Calculated properties

HSE06@PBE predicts that lutetium tantalate (LuTaO4) (space group P-4m2) (at 10 gigapascals) has a calculated electronic band gap of 4.47 eV. LDA gives Ru2SrBaO6 (space group Imm2) a degree of spin polarisation around EF of 3.14 % and a largest local magnetic moment (spin contribution) of 0.584 Bohr magnetons. PBEsol gives Zn2Cd5SSe6 (space group R3m) ((10-10) in-plane biaxial strain of +4.5%) a strain perpendicular to the (10-10) plane of -4.510 %. PBE predicts that HgBa2B2O6 (space group R-3m) (at 4 gigapascals) has a volumetric change of -4.936 %. PBE0@PBE predicts that Al5BN6 (space group P3m1) has a calculated electronic band gap of 6.24 eV. PBEsol gives GeSi5N8 (space group Pm) ((001) in-plane biaxial strain of +1.5%) an electron effective mass of 0.48 m0. PBEsol predicts that TiS2 (space group P63/mmc) (at 4 GPa) has a volume of 17.1 A^3/atom. In experiments on TiS2 (C2/m) at ambient pressure, the volume is 39.12 Å³/atom (diffraction). PBE predicts that HgInAsS3 (space group Cc) has a volume of 26.6 A^3/atom.